Formula  Symmetry  Case  Method  Remark  Result  measured
GeSiC2  R3m  -  DFT (PBEsol)  doubtful: the gap is so narrow that the bands may be inverted  hole conductivity effective mass (directional harmonic mean) 0.392 m_0  -
ScAlN2  R3m  -  DFT (LDA)  doubtful  hole conductivity effective mass (directional harmonic mean) 3.944 m_0  -
c-BN  -  (110)-plane biaxial strain: +1%  GFN1-xTB (tight binding)  -  hole conductivity effective mass (directional harmonic mean) 0.761 m_0; strain-induced change in total energy 3.628 meV/atom; half-trace of the in-plane stress tensor (compression negative) 9.680 GPa  -
delafossite CuScO2  R-3m, no. 166  (10-10)-plane biaxial strain: +3%  TASK  doubtful  hole conductivity effective mass (directional harmonic mean) 1.036 m_0  -
Na2Te  Fm-3m  at 4 GPa  AM05  doubtful  hole conductivity effective mass (directional harmonic mean) 0.626 m_0  -
luzonite AlGa3As4  -  -  DFT (LDA)  -  hole conductivity effective mass (directional harmonic mean) 0.117 m_0  -
ZnSr2N2  I4/mmm, no. 139  -  TASK  doubtful  hole conductivity effective mass (directional harmonic mean) 1.148 m_0  -
rutile SnO2  P42/mnm, no. 136  at 4 gigapascals  revPBE+D3  -  hole conductivity effective mass (directional harmonic mean) 1.503 m_0  -
PtHfSi  F-43m, no. 216  -  rSCAN  -  hole conductivity effective mass (directional harmonic mean) 0.403 m_0; shear modulus (VRH average) 74.16 GPa; Young's modulus (Voigt–Reuss–Hill average) 195.1 GPa; elastic stiffness constant C11 249.6 GPa; elastic stiffness constant C12 139.3 GPa  -
InScYN3  I4mm, no. 107  -  DFT (r2SCAN)  -  hole conductivity effective mass (directional harmonic mean) 0.403 m_0  -
alpha-LiAlO2  R-3m  +1.6% biaxial strain in the (11-20) plane  DFT (r2SCAN)  doubtful  hole conductivity effective mass (directional harmonic mean) 1.718 m_0  -
LiF  Fm-3m  -  GLLB-SC  -  hole conductivity effective mass (directional harmonic mean) 1.053 m_0  -
Mg2PbN2  P-3m1, no. 164  fixed CaMg2N2 cell  DFT (r2SCAN)  doubtful: the gap is so narrow that the bands may be inverted  hole conductivity effective mass (directional harmonic mean) 0.202 m_0  -
B2NP  P-4m2, no. 115  -  DFT (r2SCAN)  -  hole conductivity effective mass (directional harmonic mean) 0.275 m_0  -
CaCAs2  R-3m, no. 166  -  DFT (r2SCAN)  -  hole conductivity effective mass (directional harmonic mean) 0.237 m_0  -
antifluorite K2Te  -  (001)-plane biaxial strain: +2%  DFT (PBE)  doubtful  hole conductivity effective mass (directional harmonic mean) 2.342 m_0  -
CdMg3Te4  P-43m, no. 215  -  PBE+D3  -  hole conductivity effective mass (directional harmonic mean) 0.357 m_0  -
zinc blende BP  F-43m, no. 216  under uniaxial strain of +2.4% in the [001] direction, other dimensions fixed  DFT (PBEsol)  -  hole conductivity effective mass (directional harmonic mean) 0.274 m_0; strain-induced change in total energy 7.007 meV/atom; longitudinal stress in uniaxial tension (+) or compression (−) 8.096 GPa  -
alpha-rhombohedral B  -  (10-10)-plane biaxial strain: -0.8%  DFT (LDA)  -  hole conductivity effective mass (directional harmonic mean) 0.286 m_0  unstrained B (β-rhombohedral, R-3m): hole mass = 1.8 m_e
zinc blende BAs  -  (001)-plane biaxial strain: -3%  PBE+D3(BJ)  -  hole conductivity effective mass (directional harmonic mean) 0.230 m_0; strain-induced change in total energy 25.19 meV/atom; half-trace of the in-plane stress tensor (compression negative) -10.38 GPa  -
AlB2N3  I-4m2, no. 119  (001)-plane biaxial strain: +0.8%  DFT (PBEsol)  doubtful  hole conductivity effective mass (directional harmonic mean) 0.792 m_0  -
AlBN2  P-4m2  -  DFT (r2SCAN)  doubtful  hole conductivity effective mass (directional harmonic mean) 0.896 m_0  -
Li3As  P63/mmc  -  DFT (PBE)  -  hole conductivity effective mass (directional harmonic mean) 0.482 m_0  -
zinc blende CdTe  -  at 4.5 gigapascals  LAK  -  hole conductivity effective mass (directional harmonic mean) 0.231 m_0  CdTe (F-43m) at ambient pressure: hole mass = 0.72 mₑ (of the heavy hole)
GaInP2  P3m1, no. 156  fixed InAlP2 cell  DFT (PBE)  -  hole conductivity effective mass (directional harmonic mean) 0.165 m_0  -
Rb2Te  Fm-3m  on the lattice of Rb2Se  DFT (r2SCAN)  doubtful  hole conductivity effective mass (directional harmonic mean) 1.908 m_0  -
HfSiC2  P-4m2, no. 115  -  LAK  doubtful: the gap is so narrow that the bands may be inverted  hole conductivity effective mass (directional harmonic mean) 0.806 m_0  -
rock-salt CaSe  Fm-3m  at 2 GPa  DFT (LDA)  -  hole conductivity effective mass (directional harmonic mean) 0.358 m_0  -
AuK3O  Pm-3m, no. 221  (001)-plane biaxial strain: -1%  DFT (r2SCAN)  doubtful  hole conductivity effective mass (directional harmonic mean) 1.991 m_0  -
InNaO2  R-3m, no. 166  -  PBE+D3(BJ)  doubtful  hole conductivity effective mass (directional harmonic mean) 1.475 m_0  -
cubic GaP  -  -  PW91  -  hole conductivity effective mass (directional harmonic mean) 0.205 m_0  hole mass = 0.67 m_e (sphalerite)
MgGeN2  P3m1  -  DFT (PBEsol)  doubtful: the gap is so narrow that the bands may be inverted  hole conductivity effective mass (directional harmonic mean) 0.373 m_0  -